Computed values

DFT (PBEsol) predicts that rhombohedral Nb8C5 (niobium carbide) (No. 166) has a volume of 13.0 Å³/atom.
DFT (PBEsol) gives orthorhombic Cd3F2Br2Cl2 (No. 69) (under uniaxial strain of +2% in the [010] direction) a volume of 28.4 Å³/atom.
DFT (PBE) predicts that Sc2InAlO6 (R3) (+1% biaxial strain in the (0001) plane) has a volume of 11.5 Å³/atom.
SevenNet-0 (machine-learned potential) gives orthorhombic ZrNiSi2 (zirconium nickel silicide) (No. 31) (ε_biax = -1.5% in the (100) plane) a volume of 14.2 Å³/atom.
Measurements on unstrained TiO2 (P42/mnm) find a volume of 10.38 Å³/atom (diffraction). Buckingham (force field) gives orthorhombic TiO2 (titanium oxide) (No. 62) (ε_biax = -3% in the (001) plane) (remark: doubtful: it relaxed to a cell whose proportions differ from the given one's by over 8%) a volume of 16.6 Å³/atom.
Experimentally, CuCl (P63mc) has a volume of 21.25 Å³/atom (diffraction). SevenNet-l3i5+D3(BJ) (machine-learned potential) predicts that wurtzite CuCl (No. 186) has a volume of 18.8 Å³/atom.
DFT (PBE) gives orthorhombic TiNbO4 (titanium niobium oxide) (No. 29) a volume of 11.8 Å³/atom.
DFT (PBEsol) gives tetragonal CaPbTi2O6 (calcium lead titanium oxide) (No. 123) (at 4 GPa) a volume of 11.5 Å³/atom.
DFT (PBEsol) gives HfSnGe2O8 (Cmm2) a volume of 10.8 Å³/atom.
PET-OMat-S (machine-learned potential) gives monoclinic Sn5Ge7 (tin germanide) (No. 5) a volume of 25.8 Å³/atom.
r2SCAN meta-GGA predicts that CaGe (Cmcm) has a volume of 24.6 Å³/atom.
In the lab, CuTaS3 (Pnma) shows a volume of 19.80 Å³/atom (diffraction). DFT (PBEsol) predicts that orthorhombic CuTaS3 (copper tantalum sulfide) (No. 38) has a volume of 17.3 Å³/atom.
DFT (PBEsol) predicts that tetragonal Pb2AlNbO6 (lead aluminum niobium oxide) (No. 123) has a volume of 12.1 Å³/atom.
r2SCAN meta-GGA predicts that orthorhombic Zr5TiN6 (zirconium titanium nitride) (No. 47) (ε_biax = -3% in the (001) plane) has a volume of 11.2 Å³/atom.
Measurements on Ag (Fm-3m) find a volume of 17.05 Å³/atom (293 K, diffraction). PET-OMat-S (machine-learned potential) gives Ag a volume of 17.9 Å³/atom.
MACE-MPA-0 (machine-learned potential) gives tetragonal SrPbZrTiO6 (No. 99) (under uniaxial strain of +3% in the [001] direction) a volume of 14.1 Å³/atom.